At the PBE+D3(BJ) level, VSn4S9Se (space group P3m1, trigonal) (under biaxial strain of -2.4% in the (0001) plane) shows a DOS near EF (about ±0.4 eV) of 0.156 states/eV per atom, a degree of spin polarisation around EF of 75.25 %, a maximum spin magnetic moment on a single atom of 1.163 μ_B, a strain energy Es of 12.17 meV per atom and a mean biaxial stress (tension positive) of -3.927 GPa.
At the revPBE+D3(BJ) level, Si3C2Ge (space group Cmc21) shows a DOS near EF (about ±0.4 eV) of 0.175 states/eV per atom.
At the LDA level, PbSiCl6 (space group C2, monoclinic) (remark: doubtful: it includes the strain energy of another functional's geometry) shows a heat of formation of -1.24 eV atom⁻¹.
At the PBEsol level, fluorite-type AuGa2 shows a DOS near EF (about ±0.2 eV) of 0.307 states/eV per atom, a ⟨vF⟩ of 11.19 10⁵ m/s and a m.p. of 693.0 K. Experiment gives it a melting point of 495 °C (liquidus temperature of 14K blue gold).
At the PW91 level, a 2D sheet of Ge2P2Te (remark: doubtful) shows a DOS near EF (about ±0.2 eV) of 0.368 states/eV per atom.
According to PBEsol, thallium lead iodide (space group Pm-3m, cubic) (at a pressure of 2 GPa) has a me* of 0.13 m0.
At the MACE-MPA-0 (machine-learned potential) level, HfMoN2 (space group P3m1) shows an atomic volume of 11.2 Å³/atom.
According to rev-vdW-DF2, Mg2SnGeO4 (space group Cm, monoclinic) has an atomic volume of 12.7 Å³/atom.
According to HSE06@PBE, α-germanium selenide has a computed band gap Eg of 1.15 eV. Experimentally, it has a band gap of 1.1 eV (orthorhombic, indirect).
According to optB88-vdW, BiI (space group F-43m) (remark: doubtful: it includes the strain energy of another functional's geometry) has a relative energy E_rel (reference: C2/m structure) of 889.4 meV per atom.
At the SevenNet-l3i5 (machine-learned potential) level, YSc2GaN4 (space group I4/mmm, tetragonal) ((100) biaxial strain, ε∥ = -3%, ε⊥ = 0) shows a strain energy Es of 36.33 meV per atom and a mean biaxial stress (tension positive) of -17.54 GPa.
According to revPBE, Pt2Si3 (space group P63/mmc, hexagonal) (under biaxial strain of -2.25% in the (0001) plane) has an atomic volume of 15.9 Å³/atom.
At the LDA level, glaserite-type K3NaSe2O8 (space group P-3m1) (-3% uniaxial strain along [1-100]) (remark: doubtful) shows a harmonic mean of the directional hole effective masses of 3.049 m0.
According to PBE, LiZnVS4 (space group I-4, tetragonal) (at a pressure of 0.5 GPa) has a bulk elastic modulus of 25 GPa.
At the SevenNet-l3i5 (machine-learned potential) level, BiPd (space group Cmc21) (-1.6% biaxial strain in the (100) plane) shows an atomic volume of 21.9 Å³/atom. Experimentally, unstrained BiPd (Cmc21) has a volume of 20.90 Å³/atom (diffraction).
At the GLLB-SC level, HfSnO4 (space group P-4m2) shows a computed direct band gap of 4.199 eV.
At the r²SCAN level, Nb3HfO8 (space group Immm) shows a computed band gap Eg of 0.00 eV.
At the MACE-MPA-0 (machine-learned potential) level, Sr2TiRuO6 (space group P4/mmm, tetragonal) shows an atomic volume of 12.4 Å³/atom.
According to GFN1-xTB (tight binding), Ga2AlAs3 (space group P3m1) (remark: without LO-TO splitting) has a highest phonon wavenumber at q = 0 (without LO–TO splitting) of 328 cm^-1.
At the MACE-MPA-0 (machine-learned potential) level, Sn2CoTaO6 (space group Fm-3m, cubic) shows an atomic volume of 12.7 Å³/atom.
At the RPBE level, Ti2NP (space group R-3m, rhombohedral) shows a DOS near EF (about ±0.2 eV) of 0.409 states/eV per atom and a ⟨vF⟩ of 2.778 10⁵ m/s.
At the PBEsol level, TiTaGeSi3 (space group C222, orthorhombic) shows a heat of formation of -0.56 eV atom⁻¹.
At the PBEsol level, Hf4CP4 (space group I4/mmm, tetragonal) ((001) biaxial strain, ε∥ = -3.6%, ε⊥ = 0) shows an average nearest-neighbor distance of 2.363 Å, a shortest Hf nearest-neighbour distance of 2.195 Å and a d_max from Hf to its first coordination shell of 2.454 Å.
According to GW (G₀W₀@PBE), beryllium chloride (space group P-3m1, trigonal) has a computed direct band gap of 8.673 eV.
At the r²SCAN level, ordered Si0.5Sn0.5 (space group F-43m, cubic) shows a speed of sound (longitudinal, polycrystalline) of 5.164 km s⁻¹, an isotropic aggregate VS of 3.063 km s⁻¹ and an elastic Debye temperature θD of 335.6 K.
According to PBE, B32 sodium thallide has a volumetric mass density of 6.680 g/cm3, an average nearest-neighbor distance of 3.324 Å, a unit-cell parameter a of 7.675 Å and a Tl-site bond length averaged over the 8 nearest neighbours of 3.324 Å. Experiment gives it a = 7.47 Å (NaTl type).
According to PBEsol, Zr4CAs4 (space group I4/mmm, tetragonal) (under biaxial strain of -2.4% in the (001) plane) has a unit-cell parameter a of 4.528 Å, a lattice parameter c of 22.28 Å, a volumetric mass density of 4.920 g/cm3, an average nearest-neighbor distance of 2.492 Å, a shortest As nearest-neighbour distance of 2.605 Å and a d_max from As to its first coordination shell of 2.813 Å.
According to PBE, ferroelectric lithium tantalate (remark: doubtful) has a harmonic mean of the directional hole effective masses of 1.926 m0.
At the PBE level, YScInN3 (space group Imm2, orthorhombic) shows a heat of formation of -1.12 eV atom⁻¹.
At the PBE level, ZnV2Se4 (space group Fd-3m, cubic) shows a maximum spin magnetic moment on a single atom of 1.924 μ_B.
According to rSCAN, PdAuSn8 (space group C222) (-2.25% biaxial strain in the (001) plane, other dimensions held) has a computed band gap Eg of 0.00 eV.
According to HSE06@PBE, silver indium sulfide (space group Fdd2, orthorhombic) has a computed band gap Eg of 1.43 eV. Measurements on AgInS2 (chalcopyrite, I-42d) find a band gap of 1.91 eV (300 K, direct, unpolarised light, photoconductivity).